Computed values

Formula, Space group, measured, Functional, Bulk modulus [GPa]
GaV2TiC2, P63/mmc, -, r2SCAN, 204
Cd4TeS3, R3m, -, r2SCAN+rVV10, 56
NbMnLaSrO6, Pc, -, r2SCAN, 147
Mo2O3, R-3c, -, r2SCAN+U, 196
ZnFe2As2O10H2, P21/c, -, r2SCAN+U, 99
CoTc3, P63/mmc, -, r2SCAN, 298
CaSrGe, Pnma, -, r2SCAN, 36
AlCuSm, P-62m, -, r2SCAN, 82
Al4ZnNi, I4/mcm, -, r2SCAN, 106
PbGeTe2, Pm, -, r2SCAN+rVV10, 35
CdGa5O8, F-43m, -, r2SCAN, 180
As2Te2S, P21/c, -, r2SCAN+rVV10, 21
Ir2SnSb, Pmc21, -, r2SCAN+rVV10, 158
Ti3HfN4, Pm-3m, -, r2SCAN, 291
Pb3BaLi2, P6/mmm, -, PBEsol, 32
YCoGe2, Cmcm, -, r2SCAN, 115
MoTlF4, C2/c, -, r2SCAN+U, 30
ZnMgSeS, P3m1, -, r2SCAN, 62
IrLiK3O4, C2/c, -, r2SCAN, 44
PdLaSiH, P-6m2, -, r2SCAN, 107
MnLuGe2, Cmmm, -, r2SCAN, 81
TiP2O7, P21, TiP2O7 (Pa-3): bulk modulus = 42 GPa (high-pressure synchrotron X-ray powder diffraction), r2SCAN+U, 70
MgCl2O8, P21/c, -, r2SCAN, 35
zinc-blende GaN, F-43m, "GaN (hexagonal, P63mc): bulk modulus = 188 GPa", r2SCAN, 197
Sn2K2S5, C2/c, -, r2SCAN+rVV10, 31
SnAgGd, P63mc, -, r2SCAN, 76
MgAg2GeS4, Pc, -, r2SCAN, 59
CsCl-type CoTi, -, bulk modulus = 154 GPa, r2SCAN, 160
Co8Mn, I4/mmm, -, r2SCAN, 195
TiGe4O10, P-1, -, r2SCAN, 248
AlCa3Sb3, Pnma, bulk modulus = 39.1 GPa (speed of sound), r2SCAN, 41
TiSc3N4, Cmmm, -, PBEsol, 235